[DFT (PBE)] RuCo3 (R-3m), -3% biaxial strain in the (0001) plane: near-Fermi-level density of states (DOS, window half-width ≈ 0.2 eV) = 1.283 states/eV per atom, ⟨vF⟩ = 3.216 10⁵ m/s, spin polarisation near the Fermi level = -32.92 %, largest atomic spin magnetic moment = 1.643 Bohr magnetons
[DFT (PBEsol)] V3CB2 (Amm2): ΔEf = -0.3 eV per atom
[PET-MAD-S 1.6 (machine-learned potential)] PdPtGeSi (Pm), -4.5% biaxial strain in the (100) plane: E(ε) − E(0) = 43.09 meV atom⁻¹, mean in-plane stress σ∥ (positive = tensile) = -10.05 GPa
[DFT (PBEsol)] AlNaTe2 (I4/mcm, #140), -1% biaxial strain in the (001) plane: lattice constant a = 8.039 angstrom, cell parameter along the c axis = 6.798 angstrom, ρ_calc = 4.614 g/cc, mean nearest-neighbour (NN) spacing = 2.834 angstrom, minimum first-shell coordination distance d_min of Te = 2.646 angstrom, longest Te–neighbour distance in the first coordination sphere = 2.646 angstrom [expt.: unstrained AlNaTe2 (I4/mcm): a = 8.31 Å]
[MACE-MPA-0 (machine-learned potential)] Ga2Co3Ir2Fe3 (P4mm, #99): bulk modulus = 206 GPa
[r2SCAN meta-GGA] AlGa2Sb3 (Cc, #9): average volume per atom = 29 Å^3/atom
[DFT (PBE)] Ba4GaTaO8 (C2/m), +1.2% uniaxial strain along [100]: longest Ba–neighbour distance in the first coordination sphere = 3.017 angstrom, average transverse strain = -0.358 %
[PET-OMAD-S+D3(BJ) (machine-learned potential)] ordered InSe0.5S0.5 (P3m1, #156), at 6 GPa: average volume per atom = 23 Å^3/atom
[vdW-DF-cx] Pt2CoNi (Cmmm, #65), +2% biaxial strain in the (010) plane: net magnetization = 0.8 Bohr magnetons per atom
[DFT (PBE)] ScGaO3 (C2/m), -2% uniaxial strain along [100]: electron effective mass m* = 0.45 m0
[HSE06@PBE] TeSe5 (C2, #5): computed E_gap = 0.6 eV
[r2SCAN meta-GGA] A15 V3As: lowest optical phonon frequency at Γ (imaginary shown as negative) = 155.3 cm^-1
[HSE06 hybrid DFT] Zr2WSiO8 (R3m) (remark: doubtful: a missing or small moment may come from starting with too little spin, or none): computed E_gap = 0.0 eV
[DFT-LDA] Ga3Al3As2PSb3 (P31m), P31m order with 33% unlike pairs (remark: doubtful: it includes the strain energy of another functional's geometry): ΔEf = -0.2 eV per atom
[DFT (PBEsol)] V2NbTa3N6 (P321, #150), +1.6% biaxial strain in the (0001) plane, other dimensions held: computed E_gap = 0.0 eV
[DFT (PBE)] NiAg2Al3 (P4/mmm), +1.5% biaxial strain in the (001) plane: computed E_gap = 0.0 eV
[HSE06@PBE] In2ZnGeO6 (I4/m, #87) (remark: doubtful: the gap is so narrow that the bands may be crossed or inverted): computed minimum direct energy gap = 0.231 eV
[r2SCAN meta-GGA] PbBiFeTiO6 (Imm2): net magnetization = 0.5 Bohr magnetons per atom
[DFT (PBE)] SnNi2Ru (Fm-3m, #225): average volume per atom = 14 Å^3/atom
[DFT (PBEsol)] TiZr2HfO8 (Cm, #8), +1.5% biaxial strain in the (010) plane, other dimensions held: E(ε) − E(0) = 7.263 meV atom⁻¹, mean in-plane stress σ∥ (positive = tensile) = 5.931 GPa
[PBE+D3(BJ)] rock-salt RbBr (Fm-3m): average volume per atom = 41 Å^3/atom [expt.: volume = 40.65 Å³/atom (diffraction)]
[DFT (PBEsol)] AlBNAs (Pmm2): average volume per atom = 12 Å^3/atom
[DFT (PBEsol)] InCuO2 (P-6m2, #187), on the lattice of CuScO2: near-Fermi-level density of states (DOS, window half-width ≈ 0.2 eV) = 0.466 states/eV per atom, ⟨vF⟩ = 2.551 10⁵ m/s, largest atomic spin magnetic moment = 0.000 Bohr magnetons
[DFT (PBEsol)] Mn2SrAs2 (P-3m1, #164), spins alternating (11-20) planes (remark: doubtful): energy referenced to the solution from a ferromagnetic initial guess = -148.8 meV per Mn atom
[DFT-LDA] Ga3B2N5 (I-4m2, #119): computed minimum direct energy gap = 2.998 eV
[r2SCAN meta-GGA] CdSnSe2 (P4/mmm, #123), +2.4% uniaxial strain along [001]: average volume per atom = 25 Å^3/atom
[DFT-LDA] CaZn2As2 (P-3m1): average volume per atom = 20 Å^3/atom [expt.: volume = 21.03 Å³/atom (diffraction)]
[DFT-LDA] cubic perovskite MnRbF3, +3% uniaxial strain along [110]: largest atomic spin magnetic moment = 3.997 Bohr magnetons, E(ε) − E(0) = 3.123 meV atom⁻¹, tension-positive uniaxial stress = 2.504 GPa
[DFT (PBE)] BaPbSn2O6 (P4/mmm), +1% uniaxial strain along [001]: electron effective mass m* = 0.21 m0
[PET-OMat-S (machine-learned potential)] InTe, isolated sheet, on the lattice of InSe: lowest optical phonon frequency at Γ (imaginary shown as negative) = 29.76 cm^-1
[DFT (PBE)] Ti2ZrHfN4 (Cm, #8), -1.5% uniaxial strain along [010]: near-Fermi-level density of states (DOS, window half-width ≈ 0.2 eV) = 0.383 states/eV per atom
[DFT (PBE)] high quartz (SiO2), +1.2% biaxial strain in the (0001) plane (remark: without LO-TO splitting): highest optical phonon frequency at Γ = 1150 cm^-1 [expt.: unstrained SiO2 (rutile (stishovite), P42/mnm): highest zone-centre phonon = 967 cm⁻¹ (Raman scattering)]